Computed values

[DFT (PBEsol)] Ta2Nb (space group I4/mmm): V/N = 17.6 A^3/atom
[DFT (r2SCAN)] VMo2AlC2 (space group P6_3/mmc, hexagonal): V/N = 11.8 A^3/atom
[MACE-MPA-0 (machine-learned potential)] Mg2OsRuO8 (space group P2, monoclinic): V/N = 11.2 A^3/atom
[DFT (PBEsol)] LiLaTe2 (space group R-3m, rhombohedral): V/N = 30.2 A^3/atom
[r2SCAN+SOC] MnP-type WP (space group Pnma), -2% uniaxial strain along [100]: V/N = 14.4 A^3/atom; vs experiment: unstrained WP (Pnma): volume = 14.39 Å³/atom (diffraction)
[vdW-DF3-opt1] α-GaN: V/N = 11.5 A^3/atom; vs experiment: volume = 11.52 Å³/atom (diffraction)
[DFT (r2SCAN)] InAl2AsSb2 (space group Cm, monoclinic): V/N = 29.0 A^3/atom
[hybrid DFT (HSE06)] β-CoGa, biaxial ε∥ = +1%, (111) plane: V/N = 11.6 A^3/atom; vs experiment: unstrained CoGa (Pm-3m): volume = 11.92 Å³/atom (diffraction)
[MACE-MPA-0+D3(BJ) (machine-learned potential)] SiO2 (space group P6322): V/N = 15.7 A^3/atom; vs experiment: SiO2 (P3121): volume = 12.62 Å³/atom (diffraction)
[PET-OMAD-S (machine-learned potential)] CaYS2 (space group P6_3/mmc, hexagonal): V/N = 21.2 A^3/atom
[DFT-LDA] Pd5PtGe3 (space group Amm2, orthorhombic): V/N = 14.5 A^3/atom
[r2SCAN50] CsRbNiO2 (space group Cmcm, orthorhombic): V/N = 24.2 A^3/atom
[DFT (PBEsol)] CsMgI3 (space group P6_3/mmc, hexagonal): V/N = 39.8 A^3/atom
[DFT (PBEsol)] Mo2CoP (space group Amm2): V/N = 13.0 A^3/atom
[vdW-DF3-opt1] HfPt2SSe5 (space group P3m1, trigonal): V/N = 21.4 A^3/atom
[DFT (r2SCAN)] Ba3In2As4 (space group C2/c): V/N = 32.7 A^3/atom
[AM05] ordered K0.5Li0.5NbO3 (space group R3, rhombohedral) (remark: doubtful): V/N = 12.7 A^3/atom
[PET-OMat-S (machine-learned potential)] La2RhGa (space group P4/mmm): V/N = 25.1 A^3/atom
[r2SCAN+rVV10] BaCaV2Ni2Sb4 (space group C222): V/N = 23.4 A^3/atom
[DFT (PBEsol)] CaBi2O6 (space group P-31m), +1% biaxial strain in the (0001) plane: V/N = 14.8 A^3/atom
[DFT (PBEsol)] La3LuS4 (space group Cmmm): V/N = 23.0 A^3/atom
[DFT (PBEsol)] CuAgHgSnS4 (space group I-4): V/N = 22.3 A^3/atom
[r2SCAN+SOC] AuSn (space group P6/mmm, hexagonal): V/N = 24.1 A^3/atom; vs experiment: AuSn (P63/mmc): volume = 22.35 Å³/atom (diffraction)
[optB88-vdW] Pt2NiGa (space group P4/mmm, tetragonal): V/N = 14.2 A^3/atom
[optB88-vdW] CdI2-type SiS2 (space group P-3m1), -0.5% uniaxial strain along [11-20]: V/N = 18.5 A^3/atom; vs experiment: unstrained SiS2 (I-42d): volume = 21.34 Å³/atom (diffraction)
[DFT (PBEsol)] KCdSbCl6 (space group P312, trigonal): V/N = 30.5 A^3/atom
[PET-MAD-S 1.6 (machine-learned potential)] MgPt2In (space group P4/mmm, tetragonal): V/N = 16.5 A^3/atom
[SevenNet-0+D3(BJ) (machine-learned potential)] α-KrF2, at 6 GPa: V/N = 14.8 A^3/atom
[vdW-DF3-opt1] ordered Mg0.5Cd0.5S0.5Se0.5 (space group Pmm2, orthorhombic): V/N = 25.2 A^3/atom
[PET-OMat-S (machine-learned potential)] PdCu7 (space group Fm-3m, cubic): V/N = 12.3 A^3/atom
[HISS] MnPdPt2O6 (space group Cmmm, orthorhombic) (remark: not the ground state): V/N = 11.1 A^3/atom
[DFT (r2SCAN)] KLi2PS4 (space group I-42m, tetragonal): V/N = 21.4 A^3/atom